As measured, Zr (Im-3m) has a volume of 23.72 Å³/atom (diffraction).
Q: What does PBEsol give for omega-phase Zr?
A: The V/N is 22.2 Å3/atom.

Task: estimate the MACE-MPA-0 (machine-learned potential) result for ordered Ta0.5Nb0.5 (space group Cmmm, no. 65).
Answer: V/N 18.3 Å3/atom